Calculated properties

| formula | symmetry | system | theory | remark | result | lab value |
|---|---|---|---|---|---|---|
| anatase (O2Ti) | - | under 2 GPa | DFT (PBEsol) | without LO-TO splitting | highest phonon wavenumber at q = 0 (without LO–TO splitting) 629 1/cm | O2Ti (anatase, I41/amd) at ambient pressure: highest zone-centre phonon 639 cm⁻¹ (powder, Raman) |
| N5Sb4 | I4/m, no. 87 | - | PET-OMAD-S (machine-learned potential) | - | mean atomic volume 14.7 Å³ per atom | - |
| MgO3Zn2 | I-4m2, no. 119 | (001) biaxial strain, ε = -1.2% | revPBE | - | ΔE vs. the undeformed cell 1.205 meV/atom; average in-plane stress (σxx + σyy)/2 (tensile > 0) -1.238 GPa | - |
| Co3Ir2Si10 | R-3m | -0.8% biaxial strain in the (010) plane | DFT (r2SCAN) | - | density of states within about 0.4 eV of the Fermi energy 0.302 states/eV per atom; ΔE vs. the undeformed cell 1.743 meV/atom; average in-plane stress (σxx + σyy)/2 (tensile > 0) -2.508 GPa | - |
| Sn5Ge3Pb4 | P3m1 | - | MACE-MPA-0 (machine-learned potential) | - | formation energy 0.19 eV/atom | - |
| CdGeLi2 | Fm-3m, no. 225 | - | DFT-LDA | doubtful | average electron speed at the Fermi level 8.871 10⁵ m/s | - |
| AlN | - | -0.8% uniaxial deformation along [0001] | revPBE | - | CBM effective mass 0.29 mₑ | - |
| Al2Se4Zn | I-4, no. 82 | - | HSE06@PBE | - | calculated band gap 3.03 eV | band gap 3.5 eV (single crystal, 298 K) |
| ordered GaP0.25As0.75 | Cm, no. 8 | - | DFT (PBE) | - | formation energy -0.36 eV/atom | - |
| CNNbTa | P-6, no. 174 | +1% uniaxial deformation along [0001] | DFT (PBE) | - | ⟨ε⊥⟩ -0.220 % | - |
| LaLuO6Y2 | Pm, no. 6 | -3% uniaxial deformation along [010] | DFT (PBEsol) | - | mean atomic volume 13.7 Å³ per atom | - |
| ordered In0.5Ga0.5Se | - | two-dimensional crystal | optB88-vdW | doubtful | EA 4.43 eV | - |